Volume: calculated and measured

### LuCrO4 (I41/amd)
| source | value | notes |
|---|---|---|
| experiment | 12.76 Å³/atom | diffraction |
| experiment | 12.71 Å³/atom | diffraction |
| DFT-r2SCAN | 12.6 Å³/atom | calculated |
| DFT-HSE06 | 12.67 Å³/atom | calculated |
| DFT-PBEsol | 12.47 Å³/atom | calculated |
| DFT-PBE | 12.96 Å³/atom | calculated |
| r²SCANh | 12.55 Å³/atom | calculated |

### Ca3WO6 (P21/c)
| source | value | notes |
|---|---|---|
| experiment | 12.91 Å³/atom | diffraction |
| DFT-PBEsol | 12.68 Å³/atom | calculated |
| PBE0 | 12.85 Å³/atom | calculated |
| DFT-PBE | 13.16 Å³/atom | calculated |
| DFT (LDA) | 12.25 Å³/atom | calculated |
| DFT-r2SCAN | 12.84 Å³/atom | calculated |

### RbAu4In2 (I4/mcm)
| source | value | notes |
|---|---|---|
| experiment | 23.06 Å³/atom | 293 K, diffraction |
| DFT-PBEsol | 23.03 Å³/atom | calculated |
| PET-MAD-S 1.6 (machine-learned potential) | 23.99 Å³/atom | calculated |
| DFT-r2SCAN | 23.68 Å³/atom | calculated |
| r²SCAN+rVV10 | 23.13 Å³/atom | calculated |
| DFT-PBE | 24.55 Å³/atom | calculated |

### NaLiY2F8 (Cmcm)
| source | value | notes |
|---|---|---|
| experiment | 12.46 Å³/atom | 293 K, diffraction |
| r²SCAN+rVV10 | 12.48 Å³/atom | calculated |
| DFT-r2SCAN | 12.64 Å³/atom | calculated |